DFT results

DFT (PBEsol) gives ordered Hg0.4Zn0.6S [R3m, no. 160] a ΔH_f of -0.5 eV atom⁻¹. DFT (LDA) gives zinc blende ZnSe [F-43m, no. 216] a ΔH_f of -0.7 eV atom⁻¹. When it is measured, the formation enthalpy is -164 kJ/mol (experimental value from handbooks). PET-OMat-S (machine-learned potential) gives InGaNAs [P3m1] a ΔH_f of -0.1 eV atom⁻¹. DFT (PBE) gives SnPbSi3Ge5 [Cm, no. 8] a ΔH_f of 0.1 eV atom⁻¹. DFT (PBEsol) gives Ru2Fe4CoNi5 [I4mm, no. 107] a ΔH_f of 0.0 eV atom⁻¹. r²SCAN+rVV10 gives ordered GeS0.25Se0.75 [Pm, no. 6] a ΔH_f of -0.2 eV atom⁻¹. DFT (PBE) gives Au3In [Pmmn, no. 59] (remark: doubtful: it includes the strain energy of another functional's geometry) a ΔH_f of -0.1 eV atom⁻¹. DFT (r2SCAN) gives Pb3C2Ge [P3m1] a ΔH_f of 1.1 eV atom⁻¹. DFT (PBE) predicts that TaMoC2 [P-6m2] (remark: doubtful: it includes the strain energy of another functional's geometry) has a ΔH_f of -0.2 eV atom⁻¹. AM05 gives rock-salt BaO [Fm-3m] a ΔH_f of -2.6 eV atom⁻¹. Experimentally, BaO (Fm-3m) has a formation enthalpy of -2.868 eV/atom (NaCl type, 298 K). PET-MAD-S 1.6+D3(BJ) (machine-learned potential) gives ordered Mg0.75Zn0.25Ge0.5Si0.5N2 [P1, no. 1] a ΔH_f of -1.0 eV atom⁻¹. DFT (PBEsol) predicts that GaSbSeTe2 [Imm2, no. 44] has a ΔH_f of -0.1 eV atom⁻¹. DFT (PBEsol) gives TiMo3C3N [P3m1, no. 156] a ΔH_f of -0.3 eV atom⁻¹. MS2 predicts that ordered CsI0.75Br0.25 [Im-3m, no. 229] has a ΔH_f of -1.8 eV atom⁻¹. DFT (PBE) predicts that ordered LiSn0.5Ge0.5NO [Pc, no. 7] (remark: doubtful: it includes the strain energy of another functional's geometry) has a ΔH_f of -1.0 eV atom⁻¹. DFT (r2SCAN) predicts that K2NiF6 [Fm-3m] has a ΔH_f of -2.5 eV atom⁻¹. In experiments on K2NiF6 (Fm-3m), the formation enthalpy is -1963 kJ/mol (at 298 K, by solution calorimetry). DFT (PBEsol) gives YAl3N4 [Cm, no. 8] a ΔH_f of -1.4 eV atom⁻¹. DFT (r2SCAN) predicts that ordered Si0.5Ge0.5 [Cm, no. 8] (remark: doubtful: it includes the strain energy of another functional's geometry) has a ΔH_f of 0.0 eV atom⁻¹. MACE-MPA-0 (machine-learned potential) gives Cs2AgGaCl6 [P-3m1, no. 164] a ΔH_f of -1.5 eV atom⁻¹. DFT (PBEsol) predicts that TiAlO3 [R3c] has a ΔH_f of -2.9 eV atom⁻¹. DFT (PBE) predicts that Sr2CrReO6 [Fm-3m, no. 225] (remark: doubtful) has a ΔH_f of -2.3 eV atom⁻¹. DFT (r2SCAN) predicts that Cs2PbSnI4Br2 [Pmmm, no. 47] (remark: doubtful: it includes the strain energy of another functional's geometry) has a ΔH_f of -1.3 eV atom⁻¹. DFT (PBE) predicts that Nb3SbO10 [Cm, no. 8] (remark: doubtful: it includes the strain energy of another functional's geometry) has a ΔH_f of -2.3 eV atom⁻¹. DFT (r2SCAN) predicts that ordered In0.5Ga0.5As0.125P0.875 [Pm, no. 6] has a ΔH_f of -0.4 eV atom⁻¹. PET-OMAD-S (machine-learned potential) predicts that ordered CsZn0.5Cd0.5Cl1.5Br1.5 [P3m1, no. 156] has a ΔH_f of -1.5 eV atom⁻¹. DFT (PBEsol) predicts that AgBF4 [Cmcm, no. 63] has a ΔH_f of -2.3 eV atom⁻¹. DFT (PBE) gives ordered W0.5Mo0.5 [Cmmm, no. 65] a ΔH_f of 0.0 eV atom⁻¹. PET-OMAD-S (machine-learned potential) predicts that VWSi4 [C2/m, no. 12] has a ΔH_f of -0.5 eV atom⁻¹. PBE+D3 predicts that a sheet of Bi4AsTe4Cl [C2/m] (1 layer) (remark: doubtful: it includes the strain energy of another functional's geometry) has a ΔH_f of -0.2 eV atom⁻¹. DFT (PBE) gives Fe5Co2 [Fmmm, no. 69] a ΔH_f of 0.0 eV atom⁻¹. DFT (PBEsol) gives Ru2CoRh3 [P3m1] a ΔH_f of 0.1 eV atom⁻¹. DFT (LDA) predicts that TaW3Si8 [Cmmm] (remark: doubtful: it includes the strain energy of another functional's geometry) has a ΔH_f of -0.5 eV atom⁻¹.